Calculated properties

When Mn3N (No. 38) is calculated with r²SCAN, the magnetic moment is 0.00 μB per atom.
We ran r²SCAN on MoMgBaO5 (No. 14) and found that its calculated band gap Eg is 3.15 eV.
When PdCoSr2O4 (No. 10) is calculated with r2SCAN+U, the E_f is -2.02 eV/atom.
When Al2Se3 (aluminium selenide) (No. 156) is calculated with r2SCAN+rVV10, the volume is 23.0 Å³/atom. Experimentally, Al2Se3 (Cc) has a volume of 24.63 Å³/atom (diffraction).
When Co3AuO6 (C2/m) is calculated with r2SCAN+U, the volume is 10.7 Å³/atom.
When Pd4TiY3Sb4 (No. 215) is calculated with r²SCAN (remark: the magnetic order is undecided), the magnetic moment is 0.00 μB per atom.
When In2ZnSiN4 (No. 33) is calculated with r²SCAN, the magnetic moment is 0.00 μB per atom.
We ran r2SCAN+U on ScCoCuF7 (No. 14) and found that its volume is 12.2 Å³/atom.
We ran r2SCAN+U+rVV10 on InCoF7 (No. 129) and found that its volume is 12.3 Å³/atom.
When Co7BeSi3 (R3m) is calculated with GGA-PBEsol, the mass per unit volume is 7.62 g/cc, the energy relative to competing phases is 84 meV/atom and the DOS at EF is 0.60 per eV per atom.
We ran r²SCAN on TaRu3B (Pm-3m) and found that its magnetic moment is 0.00 μB per atom.
When LaSr (No. 147) is calculated with r²SCAN, the mass per unit volume is 3.95 g/cc, the cohesion energy is 2.87 eV/atom and the DOS at EF is 0.79 per eV per atom.